Crystal	Space group	System	Functional	Remark	Result	lab value
CaRu<sub>2</sub>As<sub>2</sub> (001) surface	I4/mmm	-	r2SCAN meta-GGA	on (001), C nearest to Ca, O to As and Ca	energy of dissociatively adsorbed CO<sub>2</sub> with adjacent fragments, using the r²SCAN functional 0.52 eV	-
ZnSiAsP	Cc	-	r2SCAN meta-GGA	-	enthalpy of formation -0.34 eV/atom	-
CdZnGe<sub>2</sub>P<sub>4</sub> (110) surface	I-4	-	r2SCAN meta-GGA	-	specific surface energy 0.79 J/m2	-
HfZr<sub>5</sub>N<sub>3</sub>	Cmmm	compare: elements	BEEF-vdW	-	BEEF-vdW formation energy -1.181 eV/atom; standard deviation σ<sub>BEEF</sub> of the formation energy E<sub>f</sub> 0.145 eV/atom	-
gittinsite (CaZrSi<sub>2</sub>O<sub>7</sub>)	-	-	DFT (PBEsol)	-	enthalpy of formation -3.15 eV/atom	-
YCoNi<sub>4</sub>	Cmmm	-	r2SCAN meta-GGA	-	theoretical density 7.88 g cm⁻³; energy above the convex hull of competing phases 18 meV atom⁻¹; E<sub>coh</sub> 4.82 eV/atom; total DOS at the Fermi energy 0.72 per eV per atom	-
Sr6MnO8	Fm-3m	-	r2SCAN meta-GGA	-	calculated energy band gap 2.26 eV	-
K<sub>3</sub>SbSe<sub>4</sub> (potassium tetraselenoantimonate)	I-43m	-	r2SCAN+rVV10	-	theoretical density 3.70 g cm⁻³; energy above the convex hull of competing phases -29 meV atom⁻¹; E<sub>coh</sub> 3.07 eV/atom	-
BaBiO<sub>2</sub>Cl	Cmcm	-	G0W0@r2SCAN	-	calculated G₀W₀ gap 5.04 eV	band gap = 3.71 eV (powder, UV-vis diffuse reflectance)
Ta<sub>4</sub>H<sub>3</sub>Se<sub>2</sub>S<sub>6</sub>	P-6m2	-	r2SCAN meta-GGA	-	magnetic moment per atom 0.00 μ_B/atom	-
Cu<sub>7</sub>Zn<sub>4</sub>Ge	P1	-	r2SCAN meta-GGA	-	V/N 12.4 Å³/atom	-
SrMn<sub>2</sub>F<sub>6</sub> (100) surface	Pnma	-	r2SCAN+U	-	specific surface energy 0.66 J/m2	-
Ni<sub>3</sub>B (trinickel boride)	Pnma	point defect Be<sub>i</sub>	DFT-LDA	with one B atom pushed out of its site	binding energy of a single interstitial Be atom -0.64 eV; effective volume of one added beryllium atom 8.3 Å³	-
Ag<sub>8</sub>V<sub>7</sub>MoF<sub>48</sub>	P-1	-	r2SCAN meta-GGA	-	bulk modulus K 17 GPa	-
CsGaS<sub>2</sub>-mC16	-	-	the study of doping limits (r2SCAN, against HSE06's band edges)	-	p-type pinning level E<sub>pin</sub> − E<sub>VBM</sub> 0.04 eV	-
Mn<sub>2</sub>TiSe<sub>6</sub>	P-3m1	-	HSE06 hybrid DFT	-	calculated energy band gap 0.00 eV	-
Y<sub>3</sub>CuGe<sub>3</sub>	C2/m	-	r2SCAN meta-GGA	-	theoretical density 6.21 g cm⁻³; energy above the convex hull of competing phases 32 meV atom⁻¹; E<sub>coh</sub> 4.84 eV/atom; total DOS at the Fermi energy 0.34 per eV per atom	-
Cd<sub>2</sub>Si(P<sub>2</sub>O<sub>7</sub>)<sub>2</sub>	C2/c	-	r2SCAN meta-GGA	-	magnetic moment per atom 0.00 μ_B/atom	-
TaReSi	Ima2	-	r2SCAN meta-GGA	-	bulk modulus K 273 GPa	-
MgZnNiTi<sub>3</sub>O<sub>9</sub> (10-12) surface	P3	on: anion	r2SCAN+U	-	H adsorption energy at an anion site -0.02 eV	-
LuBi<sub>3</sub>O<sub>6</sub>	R-3	-	r2SCANh	-	calculated energy band gap 3.48 eV	-
TaNb<sub>2</sub>O<sub>7</sub>F (100) surface	Cmmm	-	r2SCAN meta-GGA	-	specific surface energy 0.61 J/m2	-
GeSbSe<sub>3</sub>	P-31m	-	the study of doping limits (r2SCAN+rVV10, against HSE06's band edges)	-	p-type pinning level E<sub>pin</sub> − E<sub>VBM</sub> -0.38 eV	-
Y<sub>2</sub>Sc<sub>4</sub>O<sub>9</sub>	P-3c1	-	r2SCAN meta-GGA	-	magnetic moment per atom 0.00 μ_B/atom	-
Co<sub>2</sub>Mn<sub>3</sub>O<sub>8</sub>	Pmn2<sub>1</sub>	ion: Cu, by: interstitial, directions: 1	a search for hops corrected in HSE06 (with a learned potential, which alone relaxed some or all structures)	-	copper interstitial migration energy along the most favorable pathway (HSE06) 0.569 eV	-
Ti<sub>2</sub>TcOs (211) surface	Fm-3m	-	r2SCAN meta-GGA	-	E<sub>vac</sub> − E<sub>F</sub> 4.00 eV	-
CaLa2Ni6	P-3m1	-	r2SCAN meta-GGA	-	bulk modulus K 106 GPa	-
SmCrB<sub>4</sub>	Pbam	-	r2SCAN+rVV10	4f moments left out	largest local moment 1.75 Bohr magnetons; μ_0M_s 0.00 T; absolute spin polarisation at the Fermi level 0.00 %; energy advantage of parallel spin alignment over the best alternative arrangement -241 meV per magnetic atom	-
Ce<sub>4</sub>AsS<sub>3</sub>	I4/mmm	-	r2SCAN+rVV10	-	elongation of the Wulff shape 1.05; ECS flatness 1; ⟨γ⟩_Wulff 0.94 J/m2; formation energy of a 5-nanometer particle -1.989 eV/atom; sphericity of the Wulff shape 0.84; A({001})/A<sub>total</sub> from the Wulff construction 25 %	-
KSCN (potassium sulfocyanate)	Pbcm	-	HSE06 hybrid DFT	-	magnetic moment per atom 0.00 μ_B/atom	-
ordered In<sub>2</sub>Se<sub>0.5</sub>S<sub>2.5</sub>	P3m1	-	r2SCAN+rVV10	-	energy above the convex hull of competing phases 24 meV atom⁻¹	-
Co<sub>2</sub>Pt<sub>3</sub>	I4/mmm	-	r2SCAN meta-GGA	-	theoretical density 16.98 g cm⁻³; energy above the convex hull of competing phases 3 meV atom⁻¹; E<sub>coh</sub> 5.44 eV/atom; total DOS at the Fermi energy 0.68 per eV per atom	-